Benchmark for ThCr2Si2-type ErFe2Ge2 (I4/mmm)

Band gap
- calculated, r²SCAN: 0.00 eV
- calculated, HSE06: 0.00 eV
- calculated, PBEsol: 0.00 eV
- experiment: 0 eV (metallic, no gap)

Lattice constant a
- calculated, PBEsol: 3.917 Å
- experiment: 3.932 Å (diffraction)
- experiment: 3.941 Å (ThCr2Si2 type, powder, X-ray diffraction)

Lattice constant c
- calculated, PBEsol: 10.07 Å
- experiment: 10.414 Å (ThCr2Si2 type, powder, X-ray diffraction)
- experiment: 10.417 Å (diffraction)